First-principles data

## KScO2 (R-3m), +3% uniaxial strain along [1-100], other dimensions held
LDA results
min. optical phonon freq. at Γ (imag. as negative): 130.0 cm-1

## molybdenum disulphide, two-dimensional (2D) nanosheet
PET-OMAD-S (machine-learned potential) results
min. optical phonon freq. at Γ (imag. as negative): 266.0 cm-1

## MnNiCo₂ (P4mm, #99)
MEAM (force field) results
min. optical phonon freq. at Γ (imag. as negative): 73.93 cm-1

## SiO2 (Imma), +1.6% biaxial strain in the (100) plane, other dimensions held
CHGNet 0.3.0 (machine-learned potential) results
min. optical phonon freq. at Γ (imag. as negative): 73.52 cm-1

## GeSi₃ (R3m, #160), under biaxial strain of -1% in the (0001) plane
GGA-PBEsol results
min. optical phonon freq. at Γ (imag. as negative): 88.02 cm-1

## GaBN2 (R3m), at 10 GPa
GGA-PBEsol results
min. optical phonon freq. at Γ (imag. as negative): 258.9 cm-1

## Ge₃Si (P4̄m2, #115), uniaxially strained by +1.5% along [100], zero transverse strain
GGA-PBE results
min. optical phonon freq. at Γ (imag. as negative): 87.00 cm-1

## BeCuO2 (I-42d)
MACE-MPA-0 (machine-learned potential) results
min. optical phonon freq. at Γ (imag. as negative): 66.09 cm-1

## AgH2N (I-4)
GGA-PBEsol results
min. optical phonon freq. at Γ (imag. as negative): -99.07 cm-1

## HfNbNi2 (P4/mmm), at 6 GPa
GGA-PBEsol results
min. optical phonon freq. at Γ (imag. as negative): 108.4 cm-1

## Sr6CN2S (P4/mmm)
PET-OMAD-S (machine-learned potential) results
min. optical phonon freq. at Γ (imag. as negative): -165.0 cm-1

## PbZrO3 (Pm-3m), on the lattice of PbTiO3
GGA-PBE results
min. optical phonon freq. at Γ (imag. as negative): -181.4 cm-1
⟨ε∞⟩: 6.769
expt.: unstrained PbZrO3 (Pbam): electronic permittivity = 4.8

## SnSi₂Ge₃ (Imm2, #44)
GGA-PBEsol results
min. optical phonon freq. at Γ (imag. as negative): 61.49 cm-1

## InGaAlN₃ (Imm2, #44)
PET-MAD-S 1.6 (machine-learned potential) results
min. optical phonon freq. at Γ (imag. as negative): -135.3 cm-1

## MgHfSi (P6₃/mmc, #194)
GGA-PBEsol results
min. optical phonon freq. at Γ (imag. as negative): 88.42 cm-1

## MgFeO₂ (R3̄m, #166)
PET-OMat-S (machine-learned potential) results
min. optical phonon freq. at Γ (imag. as negative): 190.5 cm-1

## zinc blende ZnS, under biaxial strain of +1% in the (001) plane
LDA results
min. optical phonon freq. at Γ (imag. as negative): 286.5 cm-1
⟨ε∞⟩: 6.130
polarization-averaged long-wavelength refractive index: 2.476
birefringence Δn (ne − no): -0.018
expt.: unstrained ZnS (F-43m): electronic permittivity = 5.13; unstrained ZnS (cubic, F-43m): refractive index = 2.36 (polycrystal, at 600 nm, CVD, hot isostatically pressed, multispectral grade); unstrained ZnS (wurtzite, P63mc): size of the birefringence = 0.004 (single crystal, at 1400 nm)

## MgZnSe₂ (P6₃mc, #186), under biaxial strain of +2.4% in the (0001) plane
PET-OMat-S+D3(BJ) (machine-learned potential) results
min. optical phonon freq. at Γ (imag. as negative): 33.44 cm-1

## InGa2AlS6 (R3)
SevenNet-0 (machine-learned potential) results
min. optical phonon freq. at Γ (imag. as negative): 48.71 cm-1

## CdZnSe₂ (R3m, #160), under biaxial strain of +1% in the (0001) plane
LDA results
min. optical phonon freq. at Γ (imag. as negative): 41.71 cm-1

## SiGe (P6̄m2, #187), +1% [112̄0] uniaxial strain
PET-OMat-S (machine-learned potential) results
min. optical phonon freq. at Γ (imag. as negative): 75.32 cm-1

## titanium mononitride, uniaxially strained by +1.5% along [111], zero transverse strain
PET-OMAD-S (machine-learned potential) results
min. optical phonon freq. at Γ (imag. as negative): 516.9 cm-1

## W2TiMoO8 (Cm)
MACE-MPA-0 (machine-learned potential) results
remark: doubtful: it relaxed to a cell whose proportions differ from the given one's by over 8%
min. optical phonon freq. at Γ (imag. as negative): -79.11 cm-1

## Co₃Ag (Pmmm, #47)
MACE-MPA-0 (machine-learned potential) results
min. optical phonon freq. at Γ (imag. as negative): 108.4 cm-1